Computed values

When spinel MnV<sub>2</sub>O<sub>4</sub> is calculated with hybrid DFT (HSE06), the calculated band gap is 2.5 eV.
We ran r2SCAN0 on orthorhombic ZnSb (Pbca) and found that its calculated band gap is 1.4 eV. As measured, ZnSb (Pbca) has a band gap of 0.5 eV.
We ran MS2 on CaCl2-type CaBr2 (Pnnm) and found that its formation energy is -2.1 eV per atom. Experiment gives it a formation enthalpy of -682.8 kJ/mol, or -2.359 eV/atom.
We ran evGW0 on orthorhombic silicon phosphide (Cmc2<sub>1</sub>) (r2SCAN+rVV10 optimized structure) and found that its calculated band gap is 2.2 eV. Measurements on SiP (Cmc21) find a band gap of 1.71 eV.
We ran DFT (PBE) on hexagonal chromium monohydride and found that its bulk modulus is 249 GPa. When CrH (P63/mmc) is measured, the bulk modulus is 248 GPa (298 K, DAC XRD compression).
We ran vdW-DF-cx on CsTmZnTe3 (Cmcm) and found that its volume is 34 Å³ per atom. As measured, CsTmZnTe3 (Cmcm) has a volume of 34.86 Å³/atom (153 K, diffraction).
We ran vdW-DF3-opt2 on FeI2 (P-3m1) and found that its formation energy is -0.1 eV per atom. Experimentally, it has a formation enthalpy of -104.6 kJ/mol (C6, 298 K).
We ran optB86b-vdW on Hg<sub>3</sub>Se<sub>2</sub>Br<sub>2</sub> (C2/m) and found that its calculated band gap is 1.2 eV. As measured, it has a band gap of 2.22 eV (direct).